Calculated properties

Within r2SCAN, hexagonal Y3MnAl3Si2 (P-62m) is found to have a net spin moment of 0.29 Bohr magnetons per atom.
hexagonal krypton (Kr) (P6_3/mmc) (pressure: 4 GPa) was studied in LDA, where its average electron effective mass equals 0.33 m0. Experiment gives Kr (solid, Fm-3m) at ambient pressure an electron mass of 0.5 m_e (from Wannier series of methyl iodide impurity, impurity absorption spectra).
Within HSE06, orthorhombic TaWCo3Ni3 (Amm2) is found to have a DOS within ~0.2 eV of E_F of 0.200 states/eV per atom, a G_Hill of 128.7 GPa, a Young's modulus E in the Hill approximation of 335.0 GPa, a Poisson's ratio (Voigt–Reuss–Hill average) of 0.301, a speed of sound (longitudinal, polycrystalline) of 5.891 km s⁻¹ and a polycrystalline transverse sound velocity of 3.143 km s⁻¹.
hexagonal hafnium digermanide (HfGe2) (P6/mmm) was studied in r2SCAN, where its ρ equals 9.672 g/cm^3, its avg. NN distance r_NN equals 2.675 Å, its lattice parameter along the a axis equals 4.326 Å, its c equals 3.430 Å and its smallest separation between any hafnium atom and another atom equals 3.030 Å.
tetragonal AgCuZnSiSe4 (I-4) was studied in PET-OMAD-S (machine-learned potential), where its G_Hill equals 22.91 GPa, its Young's modulus E in the Hill approximation equals 61.63 GPa, its second-order elastic constant C11 equals 84.33 GPa, its second-order elastic constant C12 equals 55.47 GPa, its second-order elastic constant C13 equals 56.99 GPa and its second-order elastic constant C33 equals 88.33 GPa.
YIrGe2 (Cmcm) was studied in HSE06, where its DOS within ~0.2 eV of E_F equals 0.342 states/eV per atom.
Within r2SCAN, trigonal In2Al4As3P3 (P3m1) (biaxially strained by -0.75% in the (0001) plane) is found to have a calculated band gap of 1.05 eV.
Within vdW-DF-cx, Ruddlesden-Popper Sr2TiO4 (I4/mmm) (+1% biaxial strain in the (001) plane) is found to have a volume per atom of 13.7 A^3/atom. Measurements on unstrained Sr2TiO4 (I4/mmm) find a volume of 13.58 Å³/atom (diffraction).
YNi2Ga (P63/mmc) was studied in SCAN+rVV10, where its DOS within ~0.2 eV of E_F equals 0.555 states/eV per atom.
PbSi3 (P3m1) was studied in r2SCAN, where its DOS within ~0.4 eV of E_F equals 0.169 states/eV per atom.
Within LAK, Ni2AuIn (P4/mmm) is found to have a DOS within ~0.2 eV of E_F of 0.298 states/eV per atom and an average band velocity magnitude at E_F of 4.130 10⁵ m/s.
Sr3Ir (P6322) was studied in MACE-MPA-0 (machine-learned potential), where its lowest zone-centre optic mode frequency (negative when imaginary) equals 53.60 cm^-1.